Simulation summary

V2Mg3O8 [Cmce, no. 64], +1% biaxial strain parallel to (001), zero out-of-plane strain / GAM / calculated band gap: 3.09 eV; vs measured: unstrained V2Mg3O8 (Cmce): optical gap = 3.85 eV (fundamental absorption boundary, optical absorption)
RhYTe [F-43m, no. 216] / PBEsol+DMFT / maximum PM-phase persistent d-shell moment: 0.026 Bohr magnetons / largest instantaneous d-shell magnetic moment: 1.094 Bohr magnetons
AlNbO4 [P2/c] / MS0 (remark: doubtful) / reciprocal of the direction-averaged inverse hole effective mass: 1.526 mₑ
KCu3Se2 [P-3m1], on the lattice of RbCu3Se2 / r2SCAN / calculated band gap: 1.51 eV
Cs6OTe2 [Fm-3m, no. 225] / DD-RSH-CAM / calculated band gap: 2.93 eV
AlGa3As3Sb [R3m, no. 160], under +1.2% shear between [0001] and [1-100] / PET-OMat-S+D3(BJ) (machine-learned potential) / E_strain: 0.344 meV per atom / τ_shear: 0.380 GPa
AlMnMg [Pmmm, no. 47] / r2SCAN / density of states N(E) averaged over approximately EF ± 0.4 eV: 0.541 states/eV per atom / spin polarization near the Fermi level: -37.07 % / max. atomic spin moment ms: 3.473 Bohr magnetons
TaRh2Al [P4/mmm] / r2SCAN / formation energy: -0.86 eV/atom
CoSi2Al6 [P-62m, no. 189], using the CoGa2Al6 cell parameters / HSE06 / calculated band gap: 0.00 eV
PtIr4 [I4/m, no. 87] / r²SCAN+SOC / density of states N(E) averaged over approximately EF ± 0.4 eV: 1.018 states/eV per atom
VCr2 [Fd-3m] / LDA / lowest q = 0 optical phonon frequency ν_opt (minus sign if imaginary): 207.3 1/cm
AlCaSr2 [P4mm, no. 99] / SevenNet-0 (machine-learned potential) (remark: doubtful: it relaxed to a cell whose proportions differ from the given one's by over 8%) / K0: 16 GPa
AlPdTe4 [C2/m, no. 12], biaxial ε∥ = -1.6%, (001) plane / PBEsol / lowest q = 0 optical phonon frequency ν_opt (minus sign if imaginary): 62.65 1/cm
ZnAl2O4 [Cmcm] / HISS / volume: 8.5 A^3/atom; vs measured: ZnAl2O4 (Fd-3m): volume = 9.44 Å³/atom (diffraction)
RhIr2Fe [I-4m2, no. 119], pressure: 2 GPa / LDA (remark: doubtful) / volume: 12.8 A^3/atom
AlB2-type TiB2 [P6/mmm, no. 191], uniaxial [11-20] strain of -0.75% / r²SCAN+rVV10 / density of states N(E) averaged over approximately EF ± 0.2 eV: 0.130 states/eV per atom / E_strain: 1.041 meV per atom / uniaxial stress σ (positive in tension): -5.019 GPa
Sn3Se4Te2 [P-3m1] / LDA / lowest q = 0 optical phonon frequency ν_opt (minus sign if imaginary): 20.66 1/cm
Ga5NPAs3 [Cm, no. 8] / GFN1-xTB (tight binding) / K0: 63 GPa
Ru2YbSi2 [I4/mmm, no. 139] / PBEsol / volume: 16.2 A^3/atom
Hg2Cd3SeTe4 [R3m, no. 160], -2.4% biaxial strain parallel to (10-10), zero out-of-plane strain / Stillinger-Weber (force field) (remark: without LO-TO splitting) / highest Γ-point phonon frequency: 244 1/cm
Al3B2As5 [R3m, no. 160], biaxial ε∥ = -1.2%, (10-10) plane / LDA / calculated band gap: 0.50 eV
AlCu2Ni [F-43m, no. 216] / PBEsol / volume: 11.6 A^3/atom
Zn2Ir4NbHf [P4/mmm, no. 123] / PBEsol / volume: 14.9 A^3/atom
Cd2BeSe3 [P3m1, no. 156] / PBEsol (remark: doubtful) / orientationally averaged electronic relative permittivity εr,∞: 7.348 / direction-averaged lattice contribution to the thermal conductivity at 300 K: 2.776 W/(m K) / κph(300 K) perpendicular to the c axis: 2.928 W/(m K) / average lattice thermal conductivity of the isotopically pure crystal at 300 K: 2.820 W/(m K) / long-wavelength index of refraction (isotropic average): 2.711
SrCu3O4 [Cmmm], -1.5% uniaxial strain along [010] / r2SCAN (remark: without LO-TO splitting) / highest Γ-point phonon frequency: 618 1/cm
GeSnS2Te2 [P3m1, no. 156] / HSE06+D3(BJ) / calculated band gap: 0.00 eV
In2Bi2Te5 [P-3m1] / HSE06+D3(BJ) / density of states N(E) averaged over approximately EF ± 0.2 eV: 0.281 states/eV per atom
BaCaTiSnO6 [F-43m] / HSE06 / highest Gamma-point phonon wavenumber of the calculated cell: 832.8 1/cm
Zn2Pt4HfY [P-6m2, no. 187] / PBEsol / lowest q = 0 optical phonon frequency ν_opt (minus sign if imaginary): 59.05 1/cm / 300 K lattice-scattering resistivity in the basal plane: 17.55 micro-ohm cm / phonon-limited electrical resistivity ρc at 300 K: 24.56 micro-ohm cm / electron-phonon mass enhancement parameter λ: 0.287 / average distance an electron travels between collisions at 300 K: 8.689 nm
ZrHfCa2O6 [C2/m, no. 12] / PBEsol / reciprocal of the direction-averaged inverse hole effective mass: 0.925 mₑ / Voigt–Reuss–Hill shear modulus: 70.83 GPa / Young's modulus E in the Hill approximation: 183.1 GPa / highest Gamma-point phonon wavenumber of the calculated cell: 719.8 1/cm / excess enthalpy over a mechanical mixture of Cmcm CaZrO3 and Cmcm CaHfO3: 0.246 meV per atom / νH: 0.292
Al2P2Se5S [Cm, no. 8] / r²SCAN+D3(BJ) / highest Gamma-point phonon wavenumber of the calculated cell: 484.2 1/cm / excess enthalpy over a mechanical mixture of C2/m AlPSe3 and C2/m AlPS3: 34.06 meV per atom
Zn2HfSnO6 [R3] / r2SCAN / volume: 11.5 A^3/atom